First-principles data

* lanthanum lutetium aluminum oxide La₃LuAl₄O₁₂ (space group Im-3m): MACE-MPA-0 (machine-learned potential) highest zone-centre vibration of the computed cell 730.5 cm⁻¹
* Cs2TcFCl5 (space group I4mm): r²SCAN lattice constant a 7.269 Å, lattice constant c 10.06 Å, density 3.499 g/cm³, mean distance to the nearest neighbour 2.533 Å, mean distance from Cs to its 12 nearest neighbours 3.622 Å
* intermetallic MgPt₄Ni₂Pd₂ (space group Imm2): HSE (remark: doubtful) energy of mixing from MgPt4Pd4 and MgPt4Ni4 in the I4/mmm structure -49.32 meV/atom
* intermetallic MgSc₆Ir₅(001) surface (space group Immm), 6.9 Å thin film: r²SCAN work function 3.80 eV
* InAl3As2Sb2 (space group P3m1), (11-20) surface, 8.5 Å film: MS-B86bl ionization potential 4.95 eV
* chalcopyrite MgSiP2 (space group I-42d), Zn substituting for Si, 1 in 16: TM computed widest gap near the Fermi level 1.161 eV, computed gap between filled and empty levels 0.000 eV [lab value: undoped MgSiP2 (chalcopyrite, I-42d): band gap 2.34 eV (UV-vis-NIR transmittance)]
* Hf₂TaS₃Te₃ (space group Cm): r2SCAN+D3(BJ) mean spacing of the layers 6.631 Å
* intermetallic Mg₄PdAu₂(0001) surface (space group R-3m), 21.9 Å thin film: HSEsol computed band gap 0.00 eV
* indium gallium aluminum phosphide InGa₂Al₃P₆ (space group P3m1), neutral V_{P} (next to 3 Al and 1 Ga), 48-atom simulation cell: DD-r2SCANH (remark: doubtful) computed widest gap near the Fermi level 0.550 eV, net spin moment of the cell 0.500 μB, largest spin moment on one atom 0.051 μB
* Al₃B₅N₅P₃ (space group Cm): HSE06+D3(BJ) (remark: doubtful: it includes the strain energy of another functional's geometry) formation energy -0.63 eV/atom
* Bi3InSe6 (space group Cmc21), Sn substituting for In, 1 in 4: MACE-MPA-0+D3(BJ) (machine-learned potential) substitution energy 0.41 eV
* CaCo4In6 (space group I-42m): HSE density of states within about 0.4 eV of the Fermi level 0.248 states/eV per atom, spin polarisation near the Fermi level -12.92 %, largest spin moment on one atom 1.919 μB
* GeSi3C3Sn (space group P3m1): PET-OMAD-S (machine-learned potential) formation energy 0.34 eV/atom
* palladium silicide Pd₂Si (space group P31m), Ni_{Si} (site 2 of 2), on 1 of 9 sublattice sites: AM05 density of states within about 0.4 eV of the Fermi level 0.393 states/eV per atom
* VPO₄F (space group P-1), neutral P_{V} (site 2 of 2), 28-atom simulation cell: r²SCAN mean outward shift of the defect site's first shell of neighbours -0.215 Å, largest shift of a host atom 0.292 Å
* hafnium niobium oxide HfNb₃O₆ (space group R-3), Br_{O} (3-fold site), on 1 of 24 sublattice sites: HSE substitution energy 5.05 eV
* chromium iron antimonide CrFeSb₄ (space group P2/m), (110) slab, 11.1 Å thin film: HSE12s computed band gap 0.00 eV
* NbS (space group P-3m1), Cd substituting for Nb, 1 in 18: HSE density of states within about 0.4 eV of the Fermi level 0.448 states/eV per atom
* bismuth titanium oxide Bi₂Ti₂O₇ (space group C2/m), (110) slab, 11.2 Å thin film: DFT-LDA electron affinity 4.22 eV
* TiBi2 (space group Fddd), (100) surface, 7.2 Å film: r²SCAN mean distance to the nearest neighbour 2.857 Å, distance between the film's outermost nuclei 6.298 Å, shortest distance between two atoms 2.727 Å
* ordered RbAu₃Sn₀.₅Si₀.₅ (space group R3m): SevenNet-0 (machine-learned potential) (remark: doubtful: the cell is unstable against strain in DFT) elastic constant C44 4.05 GPa, Poisson's ratio (Hill average) 0.409, longitudinal speed of sound in a polycrystal 2.409 km/s, transverse speed of sound in a polycrystal 0.945 km/s, elastic Debye temperature 106.9 K
* HfZr3P4 (space group Pm-3m), Sb substituting for P (next to 2 Hf and 4 Zr), 1 in 16: HISS density of states within about 0.4 eV of the Fermi level 0.349 states/eV per atom
* potassium sodium zinc selenide KNaZnSe₂ (space group C2/c): HSE computed band gap 2.79 eV
* Sc₂ZrNiCu₂AlGa₂ (space group Amm2): HSE (remark: doubtful: the cell and its end members may not have kept one structure) energy of mixing from Sc2ZrNiCu2Al3 and Sc2ZrNiCu2Ga3 in the Amm2 structure 3.314 meV/atom
* TiNb2Cu (space group P4mm): rev-vdW-DF2 density of states within about 0.4 eV of the Fermi level 1.014 states/eV per atom
* intermetallic MgHfIr₂ (space group Fm-3m): r²SCAN lattice constant a 6.339 Å, density 15.31 g/cm³, mean distance to the nearest neighbour 2.745 Å, shortest distance between two atoms 2.745 Å
* intermetallic Pt₂AuAg₃ (space group P-3m1): EAM (force field) (remark: without LO-TO splitting) highest zone-center phonon 206 cm-1
* langasite-type La₃Ga₅SnO₁₄: GW (G0W0 from r2SCAN) computed band gap 5.47 eV [lab value: band gap 4.6 eV (langasite family)]
* Na₂CN₂(010) surface (space group C2/m), 4.9 Å thin film: MACE-MPA-0 (machine-learned potential) surface energy 0.40 J/m2
* intermetallic Ba₂Au₃Zn₄Sn (space group P-4m2), neutral Cᵢ, 30-atom supercell, referenced to the pure elements: r2SCAN+SOC (remark: doubtful: it includes the strain energy of another functional's geometry) formation energy 2.54 eV
* MnPtCu2 (space group P4/mmm), neutral Pt vacancy, 32-atom cell, from the pure elements: DFT-LDA formation energy 2.64 eV
* intermetallic Sc₄PdZnGa₂, slab model of the (11-20) surface, approximately 9 Å thick, {110} in cubic notation, with tin replacing the outermost gallium: HSE computed band gap 0.00 eV